At the r²SCAN+rVV10 level, KLiBr2 in R-3m shows a calculated VBM–CBM gap of 5.10 eV.
At the r²SCAN level, ReNaN2 in P-6m2 shows a mass density of 9.39 g/cc, a formation energy with respect to competing phases of 12 meV per atom and a cohesion energy of 5.03 eV atom⁻¹.
At the r²SCAN level, NbCuBr3Cl3 in R3 shows a mass density of 3.63 g/cc, a formation energy with respect to competing phases of 16 meV per atom and a cohesion energy of 3.35 eV atom⁻¹.
At the r²SCAN+U level, TaCoPb2O6 in Fm-3m shows a mass density of 10.38 g/cc and a formation energy with respect to competing phases of 107 meV per atom.
According to time-dependent LDA, GaHfRu2 in Fm-3m has a main peak position of the TDDFT energy-loss function of 22.5 eV.
According to GGA-PBEsol, Mg2Ir3Ge in P63/mmc has an average volume per atom of 15.8 Å³ per atom.
At the r²SCAN+rVV10 level, AlKH2F2 in P4/mbm shows a calculated VBM–CBM gap of 4.92 eV.
At the r²SCAN+D4 level, rhombohedral BiI3 shows a smallest separation ΔE_min to the next band for near-edge hole states of 0.01 eV, a hole effective mass in the lightest direction of 2.13 m_e, a largest principal effective mass of holes of 2.78 m_e, an energy separation between the highest and second-highest valence bands at the VBM k-point of 0.20 eV and an electron effective mass averaged in the layer plane of 0.69 m_e.
According to r²SCAN+rVV10, PtCaN in P-6m2 has a formation energy from the elements of -0.72 eV atom⁻¹.
At the r²SCAN+rVV10 level, ordered PtSe0.5S1.5 in P63mc shows a formation energy from the elements of -0.44 eV atom⁻¹.
At the linear response in r²SCAN level, thiospinel Rh2CuS4 shows an electron-phonon coupling constant λ of 0.63.
According to the Bethe-Salpeter equation (on r²SCAN's bands), antifluorite Na2Te has a BSE-calculated electron–hole binding energy of the lowest-lying spin-singlet exciton of 0.260 eV, a first bright exciton energy above S1 of 0.000 meV, an energy spacing from the lowest singlet exciton (S1) to the first nondark one of 0.000 meV, a total oscillator strength density of the lowest-lying bright exciton of 2.36 per nm³ and a first bright exciton's oscillator strength in its most strongly absorbed polarisation of 2.4 per nm³.
According to r²SCAN, MoCs4O5 in I4 has an ε∞ (r2SCAN) of 3.26.
At the a constant relaxation time in r²SCAN with spin-orbit coupling level, rutile SnO2 (temperature: 600, doping: 20) shows a Seebeck coefficient at 600 K and an electron concentration of 10²⁰ cm⁻³ in the constant relaxation time approximation of -65 uV/K and a thermopower at 600 K for hole doping of 10²⁰ cm⁻³ within the constant scattering time approximation of 253 uV/K.
At the r²SCAN level, Hf4Sc3MgN8 in R-3m shows an average volume per atom of 11.4 Å³ per atom.
At the DD-r²SCANH with spin-orbit coupling level, Cu3VO4 in I-42m shows a calculated VBM–CBM gap of 1.32 eV. In the lab, it shows an optical gap of 1.17 eV (roughly, at an unstated temperature, by diffuse reflectance, on a powder).